Calculated properties

We ran optB86b-vdW on NiPdSi2 (Pmn2_1) (remark: doubtful: it includes the strain energy of another functional's geometry) and found that its E_f is -0.46 eV atom⁻¹.
We ran r²SCAN on BiSc2LiO6 (R3) and found that its volume per atom is 12.1 A^3/atom.
When AuIn2 (Fm-3m) (+0.75% uniaxial strain along [110]) is calculated with PBEsol, the volume per atom is 23.4 A^3/atom. When unstrained AuIn2 (Fm-3m) is measured, the volume is 22.91 Å³/atom (diffraction).
We ran MACE-MPA-0 (machine-learned potential) on Lu2NBi (P4/nmm) and found that its lowest optical phonon frequency at Γ (imaginary shown as negative) is 43.49 cm⁻¹.
We ran PET-OMat-S (machine-learned potential) on ordered ZnS0.4Se0.2Te0.4 (R3m) and found that its volume per atom is 24.5 A^3/atom.
We ran HSE06 on M'-YTaO4 (P2/c) and found that its lattice parameter a is 5.111 Å, its b-axis lattice constant is 5.475 Å, its c is 5.291 Å, its crystallographic density D_x is 7.538 g/cm^3, its average nearest-neighbor distance is 1.971 Å and its ∠(a, c) of the conventional cell is 96.51 degrees. In experiments on YTaO4 (P2/c), a = 5.295, b = 5.46, c = 5.108 Å (M' monoclinic, 300 K, P2/a setting, powder XRD, on the paper's own axes). In experiments on YTaO4 (M' monoclinic, P2/c), the density is 7.55 g/cm³ (lightly doped phosphor).
We ran MACE-MPA-0 (machine-learned potential) on Ga3Ni2Ru (P4/mmm) and found that its E_f is -0.37 eV atom⁻¹.
When BiCu4 (I4/m) is calculated with HSE12, the volume per atom is 15.3 A^3/atom.